DFT results

| formula | space group | case | method | remark | volume [Å³/atom] | experiment |
|---|---|---|---|---|---|---|
| Ti3CN2 | C2/c | - | DFT (PBE) | - | 9.8 | - |
| Ni8GeSi7 | Pm | +4.5% uniaxial strain along [100] | r2SCAN meta-GGA | - | 12.2 | - |
| rhombohedral In₂Ga₂As₃Sb | R3m, rhombohedral | +0.75% uniaxial strain along [0001] | GFN1-xTB (tight binding) | - | 26.7 | - |
| wurtzite CdSe | - | - | DFT (PBEsol) | - | 28.3 | volume = 28.05 Å³/atom (diffraction) |
| MnFeBr6 | R3 | - | rev-vdW-DF2 | - | 26.4 | - |
| monoclinic NaZnBO₃ | C2/c, monoclinic | - | r2SCAN meta-GGA | - | 10.0 | - |
| tetragonal ordered Ge₀.₇₅Si₀.₂₅ | P4̄m2, tetragonal | - | DFT-LDA | - | 21.6 | - |
| rhombohedral Mg₂AsI | R3m, rhombohedral | - | DFT (PBEsol) | - | 31.2 | - |
| orthorhombic W₃TeO₁₂ | Pmmm, orthorhombic | - | DFT (PBEsol) | - | 13.7 | - |
| tetragonal InHF₂ | P4/mmm, tetragonal | -0.8% biaxial strain in the (001) plane | PBEsol+D3(BJ) | - | 15.9 | - |
| demicheleite-(I) (BiSI) | - | - | CHGNet 0.3.0+D3(BJ) (machine-learned potential) | - | 29.1 | volume = 29.62 Å³/atom (diffraction) |
| bcc Ti | - | - | DFT-LDA | - | 15.8 | volume = 17.68 Å³/atom (298 K, diffraction) |
| orthorhombic V₃RhB₃ | Cmcm, orthorhombic | - | DFT (PBE) | - | 10.0 | - |
| alpha-cristobalite SiO₂ | P4₁2₁2, tetragonal | +2% uniaxial strain along [110] | BKS (force field) | - | 13.4 | unstrained SiO2 (P41212): volume = 14.35 Å³/atom (diffraction) |
| hexagonal ordered PdSe₀.₅Te₀.₅ | P6̄m2, hexagonal | +1% biaxial strain in the (0001) plane | DFT (PBE) | - | 20.6 | - |
| delta-WN | - | -1% biaxial strain in the (0001) plane | PET-MAD-S 1.6 (machine-learned potential) | - | 10.0 | unstrained WN (P-6m2): volume = 10.23 Å³/atom (diffraction) |
| TaTiWMo | Pmmn | +1.5% uniaxial strain along [100] | DFT (PBEsol) | - | 16.1 | - |
| HgZnSTe | Pmm2 | +1.6% biaxial strain in the (001) plane | DFT (PBE) | - | 28.3 | - |
| hexagonal BP | P6₃/mmc, hexagonal | - | vdW-DF2 | - | 17.8 | BP (F-43m): volume = 11.77 Å³/atom (diffraction) |
| MgCu2Se2 | P-4m2 | - | DFT (PBEsol) | - | 19.2 | - |
| GaAlAs2 | P3m1 | - | PET-OMat-S (machine-learned potential) | - | 23.7 | - |
| InCoO2 | P41212 | - | PBE+U | - | 15.4 | - |
| tetragonal KLaRuO₄ | I4mm, tetragonal | +3% biaxial strain in the (001) plane | DFT (PBEsol) | - | 13.8 | - |
| monoclinic PbSbS₂Br | C2/m, monoclinic | +2% uniaxial strain along [100] | SevenNet-l3i5 (machine-learned potential) | - | 29.9 | - |
| trigonal CdCu₃S₄ | P3m1, trigonal | - | PET-OMat-S (machine-learned potential) | - | 19.5 | - |
| monoclinic In₃Al₃Sb₃PAs₂ | Cm, monoclinic | - | CHGNet 0.3.0 (machine-learned potential) | doubtful: it relaxed to a cell whose proportions differ from the given one's by over 8% | 28.4 | - |
| ferroelectric orthorhombic HfO₂ | - | at 2.5 GPa | MACE-MPA-0 (machine-learned potential) | - | 11.1 | HfO2 (P21/c) at ambient pressure: volume = 11.53 Å³/atom (diffraction) |
| tetragonal Ba₂TiSnO₆ | P4/mmm, tetragonal | +4.5% uniaxial strain along [110] | DFT (PBEsol) | - | 13.6 | - |
| TaNiAl2 | I-4m2 | +3% uniaxial strain along [110] | PET-MAD-S 1.6 (machine-learned potential) | - | 14.7 | - |
| Hg2TiMnO6 | P4/mmm | - | DFT (PBE) | - | 11.5 | - |
| tetragonal LuCu₄Al₈ | I4/mmm, tetragonal | - | PET-MAD-S 1.6 (machine-learned potential) | - | 14.7 | - |
| orthorhombic PdAuIn₈ | C222, orthorhombic | - | PET-OMAD-S (machine-learned potential) | - | 23.5 | - |